[vdW-DF-cx] Li2MnBr5 [Cm]: maximum local spin moment = 3.734 Bohr magnetons
[DFT (PBEsol)] KRbU2O6 [Fm-3m]: maximum local spin moment = 1.053 Bohr magnetons, median ħω of optical transitions = 6.478 eV
[TPSS] MnCrF5 [C2/c]: maximum local spin moment = 4.599 Bohr magnetons
[SCAN] Cu2MnGeS4 [I-42m]: maximum local spin moment = 4.357 Bohr magnetons [lab value: Cu2MnGeS4 (Pmn21): ordered moment 4.3 μB (for Mn, neutron diffraction)]
[LDA (VWN)] Ru2Ir9Co [P4/mmm] (remark: doubtful): maximum local spin moment = 0.252 Bohr magnetons
[DFT (PBE)] V2WFe3Co6 [R3m]: maximum local spin moment = 1.840 Bohr magnetons
[HSE06 hybrid DFT] rhombohedral LaFeO3 [R-3c], +1% uniaxial strain along [11-20]: maximum local spin moment = 4.063 Bohr magnetons [lab value: unstrained LaFeO3 (Pnma): ordered moment 4.6 μB (for Fe)]
[MS1] SrFeBi2O6 [R3], +3% uniaxial strain along [0001]: maximum local spin moment = 4.047 Bohr magnetons
[DFT (PBEsol)] AgTlMnTe2 [F222], at 0.5 GPa: maximum local spin moment = 3.890 Bohr magnetons
[DFT (PBEsol)] MgMn3SeSTe2 [Cm], on the lattice of MgCd3SeSTe2: maximum local spin moment = 4.361 Bohr magnetons
[HSE06 hybrid DFT] CrHfF6 [I4/mmm], at 6 GPa: maximum local spin moment = 3.068 Bohr magnetons
[WC] RbCoGaF6 [P-31c]: maximum local spin moment = 2.641 Bohr magnetons